Calculated properties

HfTi₃WC₅ (space group R3m, #160) was studied in vdW-DF-C09, where its volume equals 10.5 Å³/atom.

Within r²SCAN+rVV10, Al₂Se₅ (space group C2/m, #12) is found to have a formation energy of -0.68 eV/atom.

Pb4SSeTe2 (space group P4mm) was studied in r2SCAN, where its energy relative to the P4/mmm order equals -21.09 meV/atom.

Within HSE06, Ta₅RuGe₂ (space group P4̄m2, #115) (same cell size and shape as V₅RuGe₂) is found to have a density of states within about 0.2 eV of the Fermi level of 0.230 states/eV per atom.

Ge₃Si₄C₃ (space group R3m, #160) (+1.5% uniaxial deformation along [112̄0]) was studied in rMS-RPBEl, where its density of states within about 0.2 eV of the Fermi level equals 0.122 states/eV per atom.

Within OFR2, TiGa₇ (space group Fm3̄m, #225) is found to have a formation energy of -0.05 eV/atom.

SiHBr₃ (space group P6₃, #173) was studied in GLLB-SC, where its hole mass (harmonic mean over directions) equals 2.714 m_e.

MoW3Se7Te (space group P3m1) was studied in rev-vdW-DF2, where its hole mass (harmonic mean over directions) equals 1.302 m_e.

Cs₄RbAuO₂Te (space group P4/mmm, #123) (same cell size and shape as Cs₄RbAuO₂Se) was studied in RS-DDH, where its calculated smallest direct gap equals 3.162 eV.

Within SevenNet-l3i5 (machine-learned potential), LuZrSbO₆ (space group P312, #149) (same cell size and shape as LaZrSbO₆) is found to have a bulk modulus of 86 GPa.

Within PBEsol+SOC, LuMn₆Se₈ (space group Fm3̄m, #225) (remark: not the ground state) is found to have a density of states within about 0.4 eV of the Fermi level of 0.904 states/eV per atom, a largest spin moment on one atom of 3.890 μB and a largest orbital moment on one atom, in size of 0.063 μB.

BiCl5 (space group P63/mmc) was studied in r²SCAN+D3(BJ) (remark: doubtful), where its hole mass (harmonic mean over directions) equals 3.720 m_e.

Sn₅SSe₃Te (space group I4mm, #107) was studied in GAM, where its volume equals 32.4 Å³/atom.

SrPtZn₄ (space group P6̄m2, #187) was studied in SevenNet-l3i5 (machine-learned potential) (remark: without LO-TO splitting), where its highest zone-center phonon equals 195 cm-1.

Ti₈C₂N₃ (space group C2/m, #12) (biaxial ε∥ = +1.5%, (001) plane) was studied in PBEsol, where its density of states within about 0.4 eV of the Fermi level equals 0.514 states/eV per atom, its energy relative to the unstrained cell equals 6.386 meV/atom and its mean in-plane stress, positive in tension equals 5.761 GPa.

K₂LaSbTe₃S (space group Pm, #6) was studied in r²SCAN+D3(BJ)+SOC, where its hole mass (harmonic mean over directions) equals 0.910 m_e.

Mg₄La₄Al₃CdIn₄ (space group P4̄3m, #215) was studied in PET-OMat-S (machine-learned potential), where its formation energy equals -0.31 eV/atom.

C₃H₉IPb (space group P2₁/m, #11) was studied in rVV10, where its volume equals 13.0 Å³/atom.

SnPb₂Se₃ (space group P3̄m1, #164) was studied in LAK, where its calculated band gap equals 0.78 eV. In experiments on SnPb2Se3 (alloy, Fm-3m), the band gap is 0.1 eV (film, doped, 2 K, infrared Landau-level magneto-spectroscopy).

Within PET-OMat-S (machine-learned potential), MgCo₂BiO₆ (space group R3, #146) (under 16 GPa) is found to have a volume of 9.5 Å³/atom.

Na₂H₄ScO₄Cl (space group P4/nmm, #129) was studied in EV93, where its mean electronic relative permittivity equals 2.420, its long-wavelength refractive index (mean over directions) equals 1.556 and its birefringence (extraordinary less ordinary index) equals -0.033.

Within LDA, Pd2S3 (space group R-3m) is found to have a volume of 15.6 Å³/atom.

AuCoS₂ (space group P6₃/mmc, #194) was studied in PBEsol, where its formation energy equals -0.41 eV/atom.

Na₂HgSnSSe₃ (space group Cm, #8) was studied in LDA, where its calculated smallest direct gap equals 0.521 eV.